First-principles data

formula  symmetry  system  functional  result  observed
antifluorite PbMg2  -  pressure: 3 GPa  r²SCAN  volume per atom 25 Å³/atom  PbMg2 (Fm-3m) at ambient pressure: volume = 26.62 Å³/atom (diffraction)
ordered Zr0.4Ti0.6N  R-3m, rhombohedral  under biaxial strain of -1.5% in the (0001) plane  MACE-MPA-0 (machine-learned potential)  strain energy per atom 6.385 meV atom⁻¹; mean in-plane normal stress in the tension-positive convention -6.509 GPa  -